Calculations on Cs8O3Cl2 (space group No. 12) with HSE06 yield a calculated minimum direct band gap of 2.29 eV and a calculated band gap with SOC of 2.24 eV.
With HSE06, we obtain for CrAg2Cl6 (space group No. 2) a calculated minimum direct band gap of 0.10 eV.
With HSE06, we obtain for CrMg2N3 (space group No. 36) a calculated minimum direct band gap of 1.75 eV.
Calculations on Pb2NaSbBr8 (space group No. 10) with HSE06 yield a calculated minimum direct band gap of 3.03 eV, a calculated band gap with SOC of 2.16 eV and a calculated minimum direct band gap with spin-orbit coupling of 2.66 eV.
With r2SCAN, we obtain for UCa3O6 (space group No. 14) a calculated minimum direct band gap of 2.43 eV and a calculated band gap with SOC of 2.14 eV.
Calculations on KLaMo2O8 (space group P-3m1) with HSE06 yield a calculated minimum direct band gap of 5.67 eV and a calculated band gap with SOC of 5.61 eV.
Calculations on K2PtC4N4Br2 (space group No. 14) with HSE06 yield a calculated minimum direct band gap of 3.19 eV, a calculated band gap with SOC of 3.15 eV and a calculated minimum direct band gap with spin-orbit coupling of 3.15 eV.
Calculations on Nb3NaTe4O16 (space group No. 11) with HSE06 yield a calculated minimum direct band gap of 3.22 eV, a calculated band gap with SOC of 3.19 eV and a calculated minimum direct band gap with spin-orbit coupling of 3.22 eV.
With HSE06, we obtain for MgSe2 (space group No. 166) a calculated minimum direct band gap of 0.88 eV and a calculated band gap with SOC of 0.72 eV.
With HSE06, we obtain for SrCPH6I3 (space group No. 6) a calculated minimum direct band gap of 4.86 eV, a calculated band gap with SOC of 4.51 eV and a calculated minimum direct band gap with spin-orbit coupling of 4.57 eV.
Calculations on PuY2Tl3Te6 (space group No. 12) with HSE06 yield a calculated minimum direct band gap of 1.37 eV.
In experiments on AgSbS2 (miargyrite, monoclinic, Cc), the band gap is 1.72 eV (powder, diffuse reflectance spectroscopy). Calculations on AgSbS2 (space group P2/c) with HSE06 yield a calculated minimum direct band gap of 1.29 eV, a calculated band gap with SOC of 1.20 eV and a calculated minimum direct band gap with spin-orbit coupling of 1.25 eV.